First-principles data

We ran PBEsol on Ba4SnSiO8 (space group Pm) and found that its ⟨ε_∞⟩ is 3.575 and its isotropically averaged refractive index n(λ → ∞) is 1.891.
We ran LDA on TiMoS4 (space group Pm) and found that its average DOS within approximately ±0.4 eV of the Fermi level is 0.609 states/eV per atom.
When Zr2SnN (space group P63/mmc) is calculated with MACE-MPA-0 (machine-learned potential), the K_0 is 165 GPa.
We ran r2SCAN on CuSi2P3 (space group Imm2) (at a pressure of 12 GPa) and found that its min. optical phonon freq. at Γ (imag. as negative) is 71.12 cm-1, its lattice thermal conductivity at room temperature, averaged over x, y and z is 34.58 W/mK and its average lattice thermal conductivity of the isotopically pure crystal at room temperature is 35.24 W/mK.
When In2AlGaP2Sb2 (space group Pm) is calculated with PBEsol, the ΔH_f is -0.2 eV per atom.
We ran PBEsol on Ta3Ru (space group Fm-3m) and found that its λ is 0.249 and its electron mean free path at room temperature is 13.06 nm.
When GaAl3N3As (space group P3m1) (-1.6% (0001) biaxial strain) is calculated with HSE06, the volume is 13 A^3/atom.
When InSiCN (space group P3m1) is calculated with PBEsol (remark: without LO-TO splitting), the maximum zone-center phonon frequency (no LO-TO splitting) is 804 cm-1.
We ran HSE06 on Rb3K2AgBi2 (space group R-3m) and found that its ΔH_f is -0.4 eV per atom.
When BSi2As (space group I-42d) (biaxially strained by +1.5% in the (001) plane, cell otherwise fixed) is calculated with r2SCAN, the calculated E_g^dir is 0.294 eV.
We ran PBEsol on Sb3GaN2As2 (space group Cmm2) and found that its min. optical phonon freq. at Γ (imag. as negative) is -108.2 cm-1.
We ran GFN1-xTB (tight binding) on B2NAs (space group Pmn21) and found that its volume is 10 A^3/atom.
We ran AK13 on In5GaP6 (space group P31m) and found that its harmonic mean of the directional hole effective masses is 0.333 m₀.
When Gd2O3 (space group R-3c) is calculated with r2SCAN, the volume is 15 A^3/atom. Experimentally, Gd2O3 (Ia-3) has a volume of 15.70 Å³/atom (diffraction).
We ran AM05 on Ni2B (space group P-62m) and found that its average DOS within approximately ±0.2 eV of the Fermi level is 0.645 states/eV per atom.
We ran WC on 2H-YCuO2 (space group P63/mmc) (-1.6% (10-10) biaxial strain) and found that its strain-induced change in total energy is 6.364 meV per atom and its avg. in-plane stress (+ = tension) is -4.288 GPa.